Simulation summary

Rb2LiGdCl6 [Fm-3m] by r2SCAN+rVV10 shifted to the HSE06 gap -> onset of direct absorption at 10 per μm 7.36 eV, direct absorption at 589 nm 0.00 per μm, efficiency of an ideal solar cell 0.5 μm thick by direct absorption 0.0 %
NiAuBi [F-43m] by r²SCAN -> plasma frequency 6.28 eV, rms Fermi velocity 8.37 ×10⁵ m/s, resistivity times mean free path 10.5 ×10⁻¹⁶ Ω m²
Ag2V2O7 [Fdd2] by r²SCAN -> distance to the next valence band of its spin 0.00 eV
ordered Ti2Ga0.5Al2.5 [#83] by r²SCAN -> mean Bader charge (Ti) 0.85 e, mean Bader charge (Ga) -1.25 e, mean Bader charge (Al) -0.43 e
RuCo5Zr6 [#65] by r²SCAN -> volume 17 Å³ per atom
Ru5VZr4 [#123] by r²SCAN -> log moment slope with log volume 1.84, hydrostatic bulk modulus 198 GPa
HgCu2I4 [#111] by HSE06 -> calculated band gap 1.4 eV [measured: HgCu2I4 (I-42m): band gap 1.96 eV (film, optical measurement)]
InCuSm [#189] by r²SCAN -> interband ε2 (0.5 eV) 49, interband ε2 (0.75 eV) 34, interband ε2 (1 eV) 30, interband ε2 (1.25 eV) 29, interband ε2 (1.5 eV) 26, interband ε2 (2 eV) 17